r2SCAN+rVV10 predicts that a Br6 Cs2 Ge1 Sn1(10-11) slab in No. 146 has a surface energy of 0.20 J/m².
r2SCAN+rVV10 predicts that a (110)-oriented surface of Li2BiTaO6 (lithium bismuth tantalum oxide) in No. 13 has a semilocal ionisation energy of 7.54 eV and a semilocal electron affinity of 5.38 eV.
r²SCAN gives Li2CaMo6Se8 (lithium calcium molybdenum selenide) in No. 1 a volume of 20.7 Å³ per atom.
r2SCAN+U predicts that Cu3VO4 (copper vanadium oxide) in No. 31 has a net magnetic moment of 0.00 μB per atom.
r²SCAN gives Pt2GaSi (platinum gallium silicide) in No. 11 a calculated band gap of 0.00 eV.
r²SCAN predicts that Mg1 P4 Si2 Zn1 in No. 82 has an electronic permittivity by r2SCAN of 8.63.
r2SCAN+rVV10 gives hcp Au in No. 194 a volume of 17.2 Å³ per atom. As measured, it has a volume of 17.77 Å³/atom (diffraction).
r2SCANh gives Ge1 S4 Si1 in No. 82 a formation energy of -0.59 eV per atom.
r²SCAN predicts that Ir3Ge2 (iridium germanide) in No. 63 has a formation energy of -0.19 eV per atom.
HSE06 predicts that MoPoO5 in P21/c has a calculated least direct gap of 3.62 eV and a calculated band gap with spin-orbit coupling of 3.16 eV.
r2SCAN+rVV10 gives SrCd2Sb2 (strontium cadmium antimonide) in No. 164 a volume of 30.2 Å³ per atom. In experiments on SrCd2Sb2 (P-3m1), the volume is 30.04 Å³/atom (diffraction).
r²SCAN gives Al24 Ge4 O48 Sn1 Tc1 in No. 8 a density of 4.05 g/cm³, an energy above competing phases of 33 meV/atom and a cohesive energy of 6.11 eV/atom.
r²SCAN gives Zr3Ru2OsB3 in P2/m a net magnetic moment of 0.00 μB per atom.
r2SCAN+U gives Ge1 O32 Ti1 W7 Y7 in No. 1 a calculated band gap of 1.64 eV.
r²SCAN gives KLi2P in Pmmn an electronic permittivity by r2SCAN of 5.01.
HSE06 gives MgZn2S3 (magnesium zinc sulfide) in No. 36 a calculated least direct gap of 3.78 eV, a density of 3.33 g/cm³ and an energy above competing phases of 11 meV/atom.
r²SCAN gives Heusler Co2TiSn in No. 225 a volume of 13.9 Å³ per atom. In the lab, it shows a volume of 14.02 Å³/atom (diffraction).
r²SCAN gives Nb2AuB (niobium gold boride) in No. 63 a volume of 14.5 Å³ per atom.
r²SCAN predicts that GdTa3O9 in P21/m has a formation energy of -3.29 eV per atom.
r²SCAN gives an In5 La5 O24 Sr4 Ta2(-131) slab in No. 2 a surface energy of 1.07 J/m².
r²SCAN predicts that Al2 S5 Si1 Te2 Tl4 in No. 2 has a bulk modulus of 14 GPa.
r2SCANh gives Ca23PbW7PoO48 in P1 a formation energy of -2.90 eV per atom.
r²SCAN predicts that the Ca-Fe-Ni compound Ca4Fe6Ni5 in No. 189 has a largest atomic moment of 2.96 μB, a magnetisation of 0.87 T, a size of the spin polarisation at Fermi level of 72 % and a lead of parallel spins over the best other order of 26 meV per magnetic atom.
r2SCAN+rVV10 predicts that Y5Ag2Sb (yttrium silver antimonide) in No. 140 has a bulk modulus of 65 GPa.